DFT results

| Compound | Space group | System | experiment | Functional | Result |
|---|---|---|---|---|---|
| CdMgSe₄Zn₂ | Amm2 | - | - | SevenNet-l3i5 (machine-learned potential) | lowest ω_opt(Γ) (< 0 if imaginary) 22.31 cm⁻¹ |
| MgTe₄Zn₃ | Amm2 | +0.75% (001) biaxial strain | unstrained MgTe4Zn3 (alloy, F-43m): band gap = 2.4 eV (UV-vis-NIR transmittance) | HSE06 | calculated minimum vertical band gap 2.101 eV |
| NbSe₂ | - | 2D sheet | - | GFN1-xTB (tight binding) | lowest ω_opt(Γ) (< 0 if imaginary) 112.5 cm⁻¹ |
| N₇Nb₂Ta₂V₃ | C2/m | - | - | r²SCAN | distance from nitrogen to the closest atom in its first coordination shell 1.980 Å; longest N–X distance (X = first-shell neighbor) 2.293 Å |
| NiPd₂PtSi₄ | P4mm | -2.4% (001) biaxial strain | - | PBEsol | cell parameter a 3.232 Å; cell length c 10.02 Å; mass per unit volume 9.189 g/cm3; average nearest-neighbor distance 2.411 Å; distance from palladium to the closest atom in its first coordination shell 2.450 Å; longest Pd–X distance (X = first-shell neighbor) 2.867 Å |
| FeHf₂Pt₃ | R-3m | - | - | MACE-MPA-0 (machine-learned potential) | lowest ω_opt(Γ) (< 0 if imaginary) -43.40 cm⁻¹ |
| rock-salt CsBr | Fm-3m | at 2 GPa | - | PET-OMat-S (machine-learned potential) | average volume per atom 44 Å³/atom |
| GaInSb₂ | P3m1 | -2% (0001) biaxial strain | - | SevenNet-0 (machine-learned potential) | average volume per atom 33 Å³/atom |
| palmierite-type O₈Sr₃V₂ | - | +1.2% strain applied along the [0001] axis | unstrained O8Sr3V2 (R-3m): volume = 14.10 Å³/atom (diffraction) | MACE-MPA-0 (machine-learned potential) | average volume per atom 15 Å³/atom |
| CO₂V₂ | - | 2D sheet | - | rSCAN | density of electronic states g(E) within roughly 0.2 eV on either side of the Fermi level 0.311 states/eV per atom |
| PdAu | R-3m | +1.2% uniaxial strain along [1-100] | - | EAM (force field) | average volume per atom 16 Å³/atom |
| ReS₅SeW₂ | - | 2D sheet | - | r²SCAN+rVV10 | net magnetic moment μ 0.1 μB per atom |
| InSb | - | - | band gap = 0.23 eV (zinc blende, literature experimental data extrapolated to 0 K) | HSE06 | calculated electronic band gap 0.2 eV |
| MoS₂ | - | 2D sheet | - | r²SCAN | work function 6.0 eV |
| NbO₂ | - | 2D sheet | - | PBE | density of electronic states g(E) within roughly 0.2 eV on either side of the Fermi level 0.749 states/eV per atom |
| As₂Ga₄NSb | Pmm2 | - | - | AM05 | density of electronic states g(E) within roughly 0.2 eV on either side of the Fermi level 0.134 states/eV per atom |
| Co2GeSi | P21 | +3% biaxial strain in the (001) plane | - | PBEsol | cell parameter a 4.609 Å; b lattice parameter 4.610 Å; cell length c 4.382 Å; mass per unit volume 7.797 g/cm3; average nearest-neighbor distance 2.314 Å; distance from silicon to the closest atom in its first coordination shell 2.281 Å |
| NiAs-type BiPt | P6₃/mmc | - | volume = 22.13 Å³/atom (diffraction) | WC | average volume per atom 23 Å³/atom |
| Al₄Ba | I4/mmm | P = 6 GPa | - | PBEsol | volume strain εV -8.789 % |
| 15R-CSi | R3m | (0001) biaxial strain, ε∥ = +2.4%, ε⊥ = 0 | unstrained CSi (α, hexagonal, P63mc): hole mass = 1 m_e | LDA | harmonic mean of the directional hole effective masses 0.532 mₑ |
| MgB2H8 | P42nm | -0.5% biaxial strain in the (100) plane | - | MACE-MPA-0 (machine-learned potential) | average volume per atom 9 Å³/atom |
| AlGaN₂ | P4/mmm | -3% strain applied along the [001] axis | - | PBE | static εr 41 |
| MgGeN2 | R3m | - | - | SCAN | average volume per atom 12 Å³/atom |
| Co3Cu | C2/m | - | - | MACE-MPA-0 (machine-learned potential) | formation enthalpy 0.1 eV/atom |